{"formula": "delafossite CoPdO2", "sg": "R-3m, rhombohedral", "xc": "AM05", "lattice constant a [Å]": 2.815, "lattice constant c [Å]": 17.617, "lab value": "a = 2.83, c = 17.73 Å (3R delafossite, 300 K)"}
{"formula": "B2 YMg", "xc": "r2SCAN+D3", "lattice constant a [Å]": 3.789, "lab value": "a = 3.81 Å (diffraction)"}
{"formula": "rocksalt CsF", "sg": "Fm-3m, cubic", "xc": "PBE0", "formation energy [eV/atom]": -2.7, "lab value": "formation enthalpy -553 kJ/mol (298 K)"}
{"formula": "Bi1 P1 S4", "sg": "Ibca, orthorhombic", "xc": "r2SCAN-L", "formation energy [eV/atom]": -0.4}
{"formula": "zinc-blende GaSb", "sg": "F-43m", "xc": "PET-MAD, Reuss's bound at 300 K, on a structure that the potential relaxed and DFT didn't", "bulk modulus [GPa]": 47, "lab value": "bulk modulus 56 GPa (zincblende)"}
{"formula": "aragonite CaCO3", "xc": "B3LYP", "electronic permittivity": 2.62, "lab value": "CaCO3 (calcite, R-3c): electronic permittivity 2.182 (along c, extrapolated from visible refractive index, refractive index dispersion)"}
{"formula": "Ag2 O2 Pd1", "sg": "Immm, orthorhombic", "xc": "BEEF-vdW", "lattice constant a [Å]": 3.078, "lattice constant b [Å]": 4.639, "lattice constant c [Å]": 10.275, "lab value": "a = 3.008, b = 4.555, c = 9.898 Å (diffraction, on the paper's own axes)"}
{"formula": "pseudobrookite MgTi2O5", "xc": "r2SCAN0", "lattice constant a [Å]": 3.704, "lattice constant b [Å]": 9.659, "lattice constant c [Å]": 9.948, "lab value": "a = 3.745, b = 9.728, c = 9.99 Å (diffraction, on the paper's own axes)"}
{"formula": "orthorhombic CsPbBr3", "xc": "r2SCAN-L", "theoretical least direct gap [eV]": 2.40}
{"formula": "rock-salt KCl", "sg": "Fm-3m", "xc": "r2SCAN+D3", "highest phonon at Γ with LO-TO splitting [cm⁻¹]": 217, "LO phonon at Γ [cm⁻¹]": 217, "lab value": "zone-centre LO phonon 212 cm⁻¹ (derived from TO frequency and measured dielectric constants, Lyddane-Sachs-Teller relation)"}
{"formula": "wurtzite GaN", "sg": "P63mc", "case": "on the r2SCAN structure", "xc": "QSGW", "theoretical band gap [eV]": 4.2, "lab value": "band gap 3.4 eV (wurtzite, optical)"}
{"formula": "Al4 B14 Ba6 O33", "sg": "P-1, triclinic", "xc": "rVV10", "lattice constant a [Å]": 7.073, "lattice constant b [Å]": 13.953, "lattice constant c [Å]": 14.838, "cell angle α [degrees]": 86.38, "cell angle β [degrees]": 89.08, "cell angle γ [degrees]": 83.34}
{"formula": "Sc5Pb3", "sg": "P63/mcm", "xc": "RPBE", "formation energy [eV/atom]": -0.4, "lab value": "formation enthalpy -490.4 kJ/mol (high-temperature direct synthesis calorimetry)"}
{"formula": "L21 Ni2NbSn", "xc": "r2SCAN", "volume [Å³/atom]": 15, "lab value": "volume 14.58 Å³/atom (diffraction)"}
{"formula": "K2CuNbS4", "sg": "Fddd", "xc": "r2SCAN", "lattice constant a [Å]": 5.543, "lattice constant b [Å]": 13.192, "lattice constant c [Å]": 23.222, "lab value": "a = 5.585, b = 13.132, c = 23.126 Å (diffraction, on the paper's own axes)"}
{"formula": "chalcopyrite CuAlS2", "sg": "I-42d", "xc": "PBEsol", "volume [Å³/atom]": 18, "lab value": "volume 18.38 Å³/atom (diffraction)"}